First-principles data

| crystal | symmetry | system | method | remark | result | measured |
|---|---|---|---|---|---|---|
| monoclinic BePb2SnTe4 | #10 | - | DFT-HSE06 | doubtful: it includes the strain energy of another functional's geometry | ΔEf -0.2 eV/atom | - |
| LaPdMnGe2 | I-4m2 | +2% biaxial strain in the (110) plane | DFT-PBEsol | - | lowest optical phonon frequency at Γ (imaginary shown as negative) 69.24 cm^-1 | - |
| tetragonal YRh2NiB | #123 | - | HISS | - | volume per atom 14 Å^3/atom | - |
| orthorhombic Y2PtCu | #38 | - | DFT-PBEsol | - | ΔEf -0.8 eV/atom | - |
| GaB2NAs2 | P3m1 | at 3 GPa | DFT-HSE06 | - | volume per atom 13 Å^3/atom | - |
| tetragonal Fr2WOCl5 | #107 | 4 GPa | TASK | - | density of states within about 0.2 eV of the Fermi energy 0.431 states/eV per atom | - |
| rhombohedral Mg2Zn3Al | #166 | ε_biax = +0.8% in the (0001) plane | DFT-HSE06 | without LO-TO splitting | maximum zone-center phonon frequency (no LO-TO splitting) 332 cm^-1 | - |
| tetragonal Y3Co2Ga | #123 | - | AM05 | doubtful | magnetization M 0.2 Bohr magnetons per atom | - |
| orthorhombic PdSiGe | #31 | - | DFT-PBEsol | - | θD^el 353.5 K | - |
| D022 VNi3 | - | ε_biax = -0.75% in the (001) plane | DFT-HSE06 | - | volume per atom 11 Å^3/atom | unstrained VNi3 (I4/mmm): volume = 11.31 Å³/atom (diffraction) |
| monoclinic ordered Ge0.75Si0.25C | #6 | - | DFT-HSE06 | - | ΔEf 0.9 eV/atom | - |
| Ag2InSnSb2 | R3m | - | BEEF-vdW | - | density of states within about 0.2 eV of the Fermi energy 0.457 states/eV per atom | - |